First-principles data

formula & space group & case & theory & remark & result & lab value \\
\hline
P4Sn3 & P-43m & +1.6% equibiaxial strain in (111), other strain components zero & HSE06+BSE & - & median energy of the optical transitions 3.614 eV & - \\
CHf3Si & Cmcm & -1.6% (001) biaxial strain & PBEsol & - & density of states within about 0.2 eV of the Fermi level 0.536 states/eV per atom; energy relative to the unstrained cell 9.341 meV/atom; mean in-plane stress, positive in tension -5.574 GPa & - \\
alpha-PbO2-type H2Mg & - & - & vdW-DF3-opt2 & - & volume 10 Å³ per atom & H2Mg (P42/mnm): volume 10.27 Å³/atom (diffraction) \\
Cu4Ge4La3 & I-43m & - & MS1 & doubtful: it includes the strain energy of another functional's geometry & formation energy -0.5 eV per atom & - \\
ordered Zr0.5Ti0.5Te2 & P2/m & -1.2% (100) biaxial strain & r²SCAN+D3(BJ) & - & computed band gap 0.0 eV & - \\
chalcopyrite CdGeP2 & I-42d & +2.4% biaxial strain in the (110) plane & LAK & - & onset of strong absorption (10 per μm) 2.103 eV; reflectance at 589 nm 37.33 %; refractive index at 589 nm 4.084; extinction coefficient at 589 nm 0.469; refractive index at 193 nm 1.534; extinction coefficient at 193 nm 2.378 & unstrained CdGeP2 (chalcopyrite, I-42d): refractive index 3.15 (at 10600 nm) \\
CIN & R3m & pressurized to 2 GPa & rVV10 & - & hole mass (harmonic mean over directions) 2.448 m_e & - \\
Ni2Si3V & R3m & - & r2SCAN & - & volume 13 Å³ per atom & - \\